Simulation summary

[HSEsol] Sc2TeSe (P-6m2, hexagonal), +4.5% uniaxial strain along [0001]: DOS near EF (about ±0.2 eV) = 0.598 states/eV per atom, mean Fermi velocity ⟨vF⟩ = 3.554 10⁵ m/s
[DFT (LDA)] SiGe (Fmmm), at 2 GPa (remark: without LO-TO splitting): highest phonon wavenumber at q = 0 (without LO–TO splitting) = 506 cm-1; vs observed: Si0.5Ge0.5 (diamond-type random alloy, Fd-3m): highest zone-centre phonon 490 cm⁻¹ (film, 300 K, Raman scattering)
[sX-LDA] K2Cd2OSe2 (C2/m, monoclinic): calculated lowest direct bandgap = 2.132 eV
[DFT (PBEsol)] ZrW2Si2 (P4/mbm, tetragonal): cell volume per atom = 15 Å^3/atom
[DFT (r2SCAN)] Li3PS4 (P-43m, cubic): lowest optical phonon frequency at Γ (imaginary shown as negative) = 119.2 cm-1
[DFT (PBEsol)] TiV3 (P4/mmm): DOS near EF (about ±0.2 eV) = 1.964 states/eV per atom, mean Fermi velocity ⟨vF⟩ = 3.142 10⁵ m/s, modulus of rigidity (Hill average) = 31.33 GPa, modulus of elasticity (Hill average) = 88.57 GPa, C11 = 213.6 GPa, C12 = 158.4 GPa
[DFT (r2SCAN)] ZrCuIn (P6_3mc, hexagonal): cell volume per atom = 19 Å^3/atom
[vdW-DF-C09] NaBaBi (F-43m, cubic): cell volume per atom = 42 Å^3/atom; vs observed: NaBaBi (P-62m): volume 36.16 Å³/atom (diffraction)
[HSE06+D3(BJ)] Y3Si2 (R-3m, rhombohedral): DOS near EF (about ±0.2 eV) = 0.886 states/eV per atom
[RPA@r²SCAN] TaRh (Cmcm, orthorhombic) (remark: doubtful: it includes the strain energy of another functional's geometry): formation enthalpy = -0.4 eV atom⁻¹
[hybrid DFT (HSE06)] Au2InZn3 (P-4m2, tetragonal) (remark: without LO-TO splitting): highest phonon wavenumber at q = 0 (without LO–TO splitting) = 163 cm-1
[SevenNet-l3i5 (machine-learned potential)] ZrRuRhGa (F-43m, cubic): bulk modulus = 201 GPa
[optB88-vdW] RuPt (Pmma, orthorhombic): cell volume per atom = 15 Å^3/atom
[DD-r²SCANH] AgSnGaF6 (P312, trigonal), at 5 GPa: calculated lowest direct bandgap = 5.776 eV
[PBEsol+DMFT] NiIr2 (P-3m1, trigonal), on the lattice of RuIr2: max. long-lived d moment (PM state) = 0.212 Bohr magnetons, maximum instantaneous local moment of a d shell = 1.054 Bohr magnetons, quasiparticle mass enhancement = 1.356
[OFR2] HfMoSn (I4mm, tetragonal): cell volume per atom = 19 Å^3/atom